crystal  symmetry  case  method  remark  work function φ [eV]  experiment
ScRu  -  (110) film, about 9 Å thick, with Zr for the outermost Sc  DFT (PBE)  -  4.17  -
bcc elemental thallium(111) surface  -  thickness t = 5.7 Å  DFT (PBE)  -  3.68  Tl (β, Im-3m): work function = 3.78 eV (polycrystal, 533 K, photoemission)
MoNiSi(110) surface  F-43m  thickness t = 9.9 Å  DFT (PBE)  -  4.76  -
2H-tantalum disulphide  -  freestanding sheet, 5-layer-thick film  DFT (PBE)  -  5.97  TaS2 (P63/mmc): work function = 5.6 eV
Hf4AuCu(100) surface  C2/m  thickness t = 11.4 Å  DFT (PBE)  -  4.00  -
TiSnS4  C2/m  freestanding sheet, 1 monolayer  DFT (LDA)  doubtful  6.51  -
CoNiGeSi(010) surface  P2_1/m  thickness t = 8.1 Å  DFT (LDA)  -  4.61  -
PtZnGa2Al2(010) surface  R3m  thickness t = 8.4 Å  PW91  -  4.43  -
ReSTe(001) surface  F-43m  thickness t = 15.1 Å  DFT (LDA)  -  4.85  -
ordered RuGe0.5Si0.5(100) surface  P2_1  thickness t = 4.8 Å  DFT (PBE)  -  4.53  -
metallic silver (Ag)  -  (111) surface plane, thickness t = 4.8 Å  DFT (PBE)  -  4.54  work function = 4.6 eV (fcc, (111) face, 300 K, UPS secondary electron cutoff)
NaCl-type thorium monosulphide(110) surface  -  thickness t = 8.0 Å  DFT (LDA)  -  3.31  ThS (Fm-3m): work function = 3.4 eV (Richardson constant 100 A/cm2K2)
TiTaAlC  P-3m1  (10-10) surface, 5.3 Å film  DFT (PBE)  -  4.38  -
RhCuAl4(100) surface  I422  thickness t = 8.9 Å  DFT (PBEsol)  -  4.17  -
ScNbB2(100) surface  Pmn2_1  thickness t = 7.9 Å  DFT (r2SCAN)  -  3.49  -
CoNi2Al3  Cmmm  (100) surface, 8.1 Å film  DFT (PBE)  -  4.95  -
Ti6GaAl5(001) surface  C2/m  thickness t = 11.8 Å  r2SCAN+SOC  -  4.16  -
ZrPtSi2  Pmn21  (100) surface, 6.1 Å film  DFT (r2SCAN)  -  4.31  -
CoNiSi2(110) surface  P4/mmm  thickness t = 5.9 Å  DFT (PBEsol)  -  4.91  -
Cu3Al2  C2/m  (100) surface, 10.6 Å film  DFT (PBEsol)  -  4.50  -
monoclinic tungsten diphosphide(100) surface  -  thickness t = 11.2 Å  optB88-vdW  -  4.94  -
HgSiCSe  R3m  sheet, 2 layers  PBE+rVV10L  -  4.09  -
HfSTe  P3m1  freestanding sheet, 1 monolayer  DFT (LDA)  doubtful  5.14  -
NbPSe  Immm  (100) surface, 3.4 Å film  DFT (PBE)  -  4.39  -
Ta3Mo2(010) surface  Fmmm  thickness t = 4.6 Å  BLYP  -  3.85  -
HfSeTe  -  Sb substitutional on Se (Sb_Se) in a sheet, 8.33% Sb-doped  DFT (LDA)  doubtful  5.15  -
barium yttrium niobate (Ba2YNbO6)  -  (110) slab, thickness ≈ 9 Å, Te substituted for the outermost O  DFT (PBEsol)  -  4.17  -
Ag2CuAl(010) surface  Cm  thickness t = 5.9 Å  DFT (LDA)  -  4.40  -
NiAs-type vanadium monophosphide(10-10) surface  -  thickness t = 10.7 Å  DFT (PBEsol)  -  4.80  -
Cu2Sb  P4/nmm  (001) surface, 18.5 Å film  DFT (LDA)  -  4.75  -
HfZrRu2Sb2(11-20) surface  R3m  thickness t = 4.4 Å  DFT (PBE)  -  3.63  -
NiAg3  -  (111) film, about 9 Å thick  DFT (PBEsol)  -  4.75  -